Simulation summary

Calculations on SbTe3 in P4/mmm with PET-MAD-S 1.6 (machine-learned potential) (remark: without LO-TO splitting) yield a highest Γ-point phonon frequency of 136 cm^-1.

Calculations on BaSrZnTeO6 in Cm with PBEsol yield a calculated E_g of 1.32 eV.

With non-SCC DFTB (tight binding), we obtain for BN in F-43m (+3.6% uniaxial strain along [001], other dimensions held) a strain energy per atom of 15.61 meV per atom and a uniaxial tensile stress (negative in compression) of 21.35 GPa.

With evGW@r2SCAN, we obtain for RbSc2Cl7 in Cmmm (+1.5% equibiaxial strain in (001)) a calculated E_g of 6.61 eV.

When unstrained PtSe2 (P-3m1) is measured, the volume is 20.18 Å³/atom (diffraction). With vdW-DF2, we obtain for 1T-platinum diselenide in P-3m1 (ε_[11-20] = +1%, uniaxial) an atomic volume of 25.1 Å³/atom.

Calculations on Ba4SeS3I4 in C2 with PBEsol (remark: doubtful) yield a directionally averaged hole effective mass (harmonic mean) of 1.387 mₑ.

With PBEsol, we obtain for Ba3Ti2O7 in Fmm2 (-2.25% uniaxial strain along [010]) a strain energy per atom of 3.710 meV per atom and a uniaxial tensile stress (negative in compression) of -3.785 GPa.

Calculations on SrCaSc4O8 in F-43m with r2SCAN yield a static ε_r of 17.6.

With HSE06, we obtain for Sn4AsI2Br3 in C2/m a formation enthalpy of -0.53 eV atom⁻¹.

With HSE12, we obtain for CuMnAs in P4/nmm (-2% equibiaxial strain in (001)) (remark: not the ground state; doubtful: it relaxed to a cell whose proportions differ from the given one's by over 8%) an atomic volume of 16.0 Å³/atom.

With rVV10, we obtain for ordered PdSe0.75S1.25 in P3m1 an atomic volume of 19.3 Å³/atom.

Calculations on V5Co in P4/mmm with PET-OMat-S (machine-learned potential) yield an atomic volume of 12.9 Å³/atom.

With rVV10, we obtain for PbBrI in P21/m (-2% equibiaxial strain in (100)) a calculated minimum direct band gap of 2.195 eV.

With r2SCAN, we obtain for Fr2ScInI6 in Fm-3m an atomic volume of 47.6 Å³/atom.

With PBEsol, we obtain for BaMn2Sn2 in I4/mmm an a-axis lattice constant of 4.605 angstrom, a lattice parameter c of 11.50 angstrom, a ρ of 6.601 g/cm³ and a mean NN distance of 2.862 angstrom.

With r2SCAN+D3(BJ)-ATM, we obtain for In2B2AsSb3 in Pmm2 an atomic volume of 24.2 Å³/atom.